First-principles data

SnO (Pmn2$_{1}$), uniaxial [001] strain of -1% / PBE+D3(BJ) / mean atomic volume: 18.4 Å³/atom; vs observed: unstrained SnO (P4/nmm): volume 17.46 Å³/atom (diffraction)
zincblende ZnS (F$\bar{4}$3m) / GW (G0W0 from PBE) / theoretical electronic band gap: 3.33 eV; vs observed: band gap 3.67 eV (sphalerite)
PbTaTe$_{3}$ (P6$_{3}$/mmc) / DFT-PBEsol / unit-cell edge length a: 7.621 angstrom / c: 5.746 angstrom / calculated density: 8.860 g/cm3 / mean NN distance: 2.932 angstrom / shortest center-to-vertex distance in the Te coordination polyhedron: 2.788 angstrom / longest Te bond length in the first coordination shell: 2.788 angstrom
Fe$_{2}$RhNi (P4/mmm), uniaxial [001] strain of +0.75% / DFT-PBE / theoretical electronic band gap: 0.00 eV
H$_{4}$MnO$_{2}$BrCl (Cm), uniaxially strained by +1.5% along [010], zero transverse strain / DFT-PBE / max. atomic spin moment m$_{s}$: 4.129 μB
TaWMoAs$_{3}$ (P3m1) / PET-OMAD-S (machine-learned potential) / formation energy per atom: -0.26 eV per atom
Sb$_{2}$B$_{3}$N$_{5}$ (R3m) / DFT-PBEsol / mean atomic volume: 9.4 Å³/atom
PdNi3Ge4 (Pm) / PET-OMat-S (machine-learned potential) / G$_{Hill}$: 48.36 GPa / polycrystalline Young's modulus (Hill): 129.0 GPa
Ga2PSb (P3m1), on the lattice of Ga2AsSb / DFT-PBE / electronic density of states at the Fermi level N(E$_{F}$): 0.071 states/eV per atom
HfGe$_{2}$Si$_{3}$N$_{8}$ (C2) / DFT-PBEsol (remark: without LO-TO splitting) / highest-frequency Γ mode without LO–TO splitting: 936 1/cm
Li$_{2}$BiNbO$_{6}$ (R3) / DFT-PBEsol / theoretical min. direct gap: 1.616 eV
marcasite-type FeSe2 (Pnnm) / DFT-r2SCAN / theoretical electronic band gap: 0.79 eV; vs observed: band gap 0.9 eV